Simulation summary

rigid-ion Morse (force field) predicts that rutile GeO2 (P4_2/mnm, No. 136) (+1.2% (001) biaxial strain) has a strain energy of 4.038 meV atom⁻¹ and a mean in-plane normal stress in the tension-positive convention of 5.565 GPa.

r²SCAN predicts that Bi2CaPb (P4/mmm, No. 123) has a mean atomic volume of 30.7 Å^3/atom.

RPBE predicts that K2OsBr6 (Fm-3m) has a mean density of states in a window of roughly ±0.2 eV centred on E_F of 0.530 states/eV per atom, a spin polarization near the Fermi level of -98.83 % and a largest on-site spin moment of 1.313 Bohr magnetons.

GGA-PBE gives rutile IrO2 (-4.5% (001) biaxial strain) a relative change in the (001) interplanar spacing of 2.785 %.

GGA-PBEsol gives Ga2PSb (R3m) (+1% biaxial strain in the (0001) plane) a calculated band gap of 0.00 eV.

GGA-PBE predicts that GeSi4C4Sn (Imm2) (-2% biaxial strain in the (001) plane) has a lattice parameter a of 3.060 Å, a length of lattice vector b of 17.68 Å, a c-axis length of 4.716 Å, a volumetric mass density of 4.580 g/cm3, an average nearest-neighbor distance of 1.973 Å and a shortest C nearest-neighbour distance of 1.868 Å.

revPBE gives a 2D sheet of MoS4W (uniaxial Δa/a_0 = +0.8%, with a the shortest lattice vector) a CBM depth below vacuum of 4.16 eV.

PET-OMat-S (machine-learned potential) predicts that CoCu4IrMoW (Amm2, No. 38) (+0.5% (001) biaxial strain) has a strain energy of 0.603 meV atom⁻¹ and a mean in-plane normal stress in the tension-positive convention of 1.369 GPa.

MACE-MPA-0+D3(BJ) (machine-learned potential) predicts that GaInS6Sc2 (P-3m1, No. 164) has a lowest optical-branch frequency at the BZ center (negative for an imaginary mode) of 21.96 cm^-1.

RPBE gives Ag3CMg (Pm-3m, No. 221) a mean atomic volume of 17.0 Å^3/atom.

GGA-PBE predicts that Mo7Ru (P2/m, No. 10) has an average Ru-site bond length (8 nearest neighbors) of 2.722 Å.

PET-MAD-S 1.6 (machine-learned potential) predicts that Co3PtGeSi3 (R3) (-2.4% biaxial strain in the (0001) plane) has a mean atomic volume of 11.6 Å^3/atom.

GGA-PBE predicts that BiLiO6Sn2 (R3, No. 146) (at p = 2 GPa) has a directionally averaged hole effective mass (harmonic mean) of 1.619 mₑ.

GGA-PBEsol predicts that lithium niobate-type FeO3Ti (at p = 5 GPa) has a mean atomic volume of 9.9 Å^3/atom. As measured, FeO3Ti (R-3) at ambient pressure has a volume of 10.53 Å³/atom (diffraction).

DFT-LDA predicts that AuAgCd2 (Fm-3m) has a lowest optical-branch frequency at the BZ center (negative for an imaginary mode) of 108.6 cm^-1.

GGA-PBE predicts that NbSTe (F-43m) has a volumetric mass density of 5.551 g/cm3, an average nearest-neighbor distance of 2.596 Å, a lattice parameter a of 10.65 Å and an average Nb-site bond length (3 nearest neighbors) of 2.428 Å.